Calculated properties

Q: What does DFT (PBEsol) give for Sc2FeRuIn2 [Amm2] (+3.6% uniaxial strain along [100])?
A: The lowest zone-center optical phonon frequency (negative if imaginary) is 105.6 cm⁻¹.

Q: What does GFN1-xTB (tight binding) give for C6Si5Sn [P3m1]?
A: The mean atomic volume is 11.6 Å³ per atom.

Task: estimate the PET-OMAD-S (machine-learned potential) result for MoPtZr2 [Fm-3m].
Answer: G_VRH 63.39 GPa, E_Hill 169.0 GPa, C11 262.1 GPa, C12 121.8 GPa, C44 59.24 GPa and Poisson's ratio (Hill) 0.333

Q: What does TASK give for Mg4Se3Te [Pm-3m] (+1% biaxial strain in the (111) plane)?
A: The theoretical bandgap is 3.27 eV.

When N4Si3 (P31c) is measured, the optical gap is 5.6 eV (powder, diffuse reflectance edge).
Task: estimate the DFT (r2SCAN) result for α-N4Si3 [P31c].
Answer: theoretical bandgap 5.34 eV

Q: What does BEEF-vdW give for SrWF6 [P312]?
A: The K_0 is 29 GPa.

Q: What does DFT (r2SCAN) give for Mo2V [Cmcm]?
A: The theoretical bandgap is 0.00 eV.

Task: estimate the DFT (r2SCAN) result for Cu3Mg2S4Te [R3m] (+3% uniaxial strain along [0001]) (remark: without LO-TO splitting).
Answer: highest optical phonon frequency at Γ 401 cm⁻¹

Task: estimate the hybrid DFT (HSE06) result for Hf3Rh6Zn2Ga [Immm] (at 15 GPa).
Answer: density of states within about 0.4 eV of the Fermi energy 0.300 states/eV per atom

Q: What does hybrid DFT (HSE06) give for LiCdAlTe3 [Cm]?
A: The conduction-band effective mass is 0.21 m_e.

Task: estimate the DFT (LDA) result for Hg3GeO4 [P1].
Answer: mean atomic volume 16.6 Å³ per atom

Q: What does DFT (LDA) give for NiO [R-3m] (-3% uniaxial strain along [1-100])?
A: The net magnetization is 0.00 μ_B/atom.

Task: estimate the B3LYP+SOC result for stannite CdCu2SiTe4 [I-42m] (+1% biaxial strain in the (001) plane).
Answer: mean atomic volume 30.2 Å³ per atom

Q: What does DFT (PBEsol) give for Mg2S3SeZn2 [P3m1]?
A: The formation energy is -1.04 eV/atom.

When AlAs (F-43m) is measured, the highest zone-centre phonon is 363 cm⁻¹ (zinc blende, Raman).
Q: What does DFT (PBEsol) give for AlAs (remark: without LO-TO splitting)?
A: The highest optical phonon frequency at Γ is 354 cm⁻¹.

Task: estimate the hybrid DFT (HSE06) result for Hf2SnGeO8 [Cmm2].
Answer: conduction-band effective mass 0.45 m_e